A 2D slab of tetragonal ordered FeS0.5Se0.5 (P4mm, #99) (2 layers) was studied in rev-vdW-DF2 (remark: doubtful), where its work function equals 5.0 eV.
Within r2SCAN+D3(BJ), Mg substituting for Sb (3-fold site) in Sb2S3 (C2/m) (1 in 12) is found to have a lattice constant a of 14.74 Å, a lattice constant b of 3.779 Å, a lattice constant c of 8.747 Å, a mean distance from the doped site to its 3 nearest neighbours of 2.484 Å and a change in volume per atom of -4.044 %.
Within rev-vdW-DF2, a 2D slab of trigonal ScGe2SbSe5 (P3m1, #156) (1 layer) (remark: doubtful) is found to have an electron affinity of 5.6 eV.
A (11-20)-cut slab of WTiC2 (about 8 Å thick ({110} on the underlying cubic axes)) was studied in GGA-PBE, where its work function equals 3.9 eV.
Within GGA-PBEsol, GaAlO3 (Cm) is found to have a computed widest gap near the Fermi level of 2.849 eV and a computed gap between filled and empty levels of 2.849 eV. When GaAlO3 (alloy, R-3c) is measured, the band gap is 6.45 eV (film, XPS energy-loss onset).
A neutral O vacancy in BaSb2O6 (P-31m) (27-atom cell, from the pure elements) was studied in MACE-MPA-0+D3(BJ) (machine-learned potential), where its formation energy equals 4.3 eV.
Within MACE-MPA-0 (machine-learned potential), rhombohedral ordered CdGe0.5Si0.5O3 (R3, #146) is found to have a volume of 11 Å³ per atom.
Zn substituting for Al in InGa2AlO6 (R3) (1 in 4) was studied in GGA-PBE, where its lattice constant a equals 5.165 Å, its lattice constant c equals 13.78 Å, its mean distance from the doped site to its 6 nearest neighbours equals 2.118 Å and its change in volume per atom equals 1.825 %.
triclinic Ge11Si (P1, #1) was studied in WC, where its computed gap between filled and empty levels equals 0.000 eV.
Within r²SCAN, the orthorhombic Ta2O5(010) surface (Cmmm, #65) (6.5 Å film) is found to have an ionization potential of 5.9 eV.
A neutral Al-on-Ga antisite (site 2 of 2) in InGaAlAs3 (P1) (24-atom cell, from the pure elements) was studied in SevenNet-0 (machine-learned potential), where its formation energy equals -0.3 eV.
Within HSEsol, the tetragonal Na4MgTe2Cl2(100) surface (I4/mmm, #139) (8.8 Å film) is found to have an electron affinity of 2.9 eV.